Calculated properties

When CdHgS2 in R-3m is calculated with AM05, the mean atomic volume is 20 Å3/atom.
When trigonal YGa4AlN6 in P3m1, trigonal is calculated with PET-MAD-S 1.6 (machine-learned potential), the mean atomic volume is 12 Å3/atom.
We ran SCAN on trigonal InBNP in P3m1, trigonal (-2.4% biaxial strain in the (0001) plane) and found that its mean atomic volume is 13 Å3/atom.
We ran GGA-PBEsol on tetragonal HfNbSi2O8 in I-4, tetragonal and found that its mean atomic volume is 9 Å3/atom.
We ran MACE-MPA-0 (machine-learned potential) on cubic PtSi in Fm-3m, cubic and found that its mean atomic volume is 16 Å3/atom. Experimentally, PtSi (Pnma) has a volume of 14.95 Å³/atom (diffraction).
We ran PBE+D3(BJ) on triclinic MnReS4 in P-1, triclinic and found that its mean atomic volume is 17 Å3/atom.
We ran PET-OMAD-S (machine-learned potential) on CoNiGeSi in Pmc21 (-2.25% biaxial strain in the (100) plane) and found that its mean atomic volume is 12 Å3/atom.
When monoclinic Cd4Hg4S7Se in Pm, monoclinic (-0.5% biaxial strain in the (001) plane) is calculated with SevenNet-0 (machine-learned potential), the mean atomic volume is 27 Å3/atom.
We ran GGA-PBEsol on rhombohedral Zr4WSi5 in R-3m, rhombohedral and found that its mean atomic volume is 18 Å3/atom.
When rhombohedral In4P2AsSb in R3m, rhombohedral is calculated with MACE-MPA-0 (machine-learned potential), the mean atomic volume is 30 Å3/atom.
When anatase TiO2 in I4_1/amd, tetragonal is calculated with r²SCAN, the mean atomic volume is 11 Å3/atom. Measurements on TiO2 (I41/amd) find a volume of 11.37 Å³/atom (298 K, diffraction).
When NaLaZr2O6 in Imm2 is calculated with r²SCAN, the mean atomic volume is 14 Å3/atom.
When trigonal CoAl2 in P-3m1, trigonal (spins alternating (10-11) planes) is calculated with DFT-LDA, the mean atomic volume is 13 Å3/atom.
When zinc-blende AlP in F-43m is calculated with GGA-PBE, the mean atomic volume is 21 Å3/atom.
We ran PET-OMAD-S+D3(BJ) (machine-learned potential) on monoclinic Ga3AlP3As in Cm, monoclinic and found that its mean atomic volume is 20 Å3/atom.
We ran DFT-LDA on orthorhombic In6P5As in C222, orthorhombic and found that its mean atomic volume is 25 Å3/atom.
When monoclinic In8P3As2Sb3 in Pm, monoclinic (+1.5% biaxial strain in the (100) plane) is calculated with GGA-PBEsol, the mean atomic volume is 30 Å3/atom.
We ran PW91 on orthorhombic CoNi4Si10 in Immm, orthorhombic and found that its mean atomic volume is 13 Å3/atom.
When orthorhombic Si7C9 in Pmm2, orthorhombic (at 0.5 GPa) is calculated with rVV10, the mean atomic volume is 14 Å3/atom.
When cubic GeF2 in Fm-3m, cubic is calculated with rev-vdW-DF2, the mean atomic volume is 14 Å3/atom. Experiment gives GeF2 (P212121) a volume of 16.73 Å³/atom (diffraction).
When trigonal Pb2FeSe2Te in P3m1, trigonal is calculated with MACE-MPA-0 (machine-learned potential), the mean atomic volume is 27 Å3/atom.
We ran PET-MAD-S 1.6 (machine-learned potential) on hexagonal TiCrP in P-62m, hexagonal (at 15 GPa) and found that its mean atomic volume is 12 Å3/atom. Measurements on TiCrP (P-62m) at ambient pressure find a volume of 12.96 Å³/atom (diffraction).
When rhombohedral In3Ga2P2As3 in R3m, rhombohedral (at 2 GPa) is calculated with PET-MAD-S 1.6 (machine-learned potential), the mean atomic volume is 24 Å3/atom.
We ran SevenNet-0 (machine-learned potential) on AgCu2Al in F-43m and found that its mean atomic volume is 14 Å3/atom.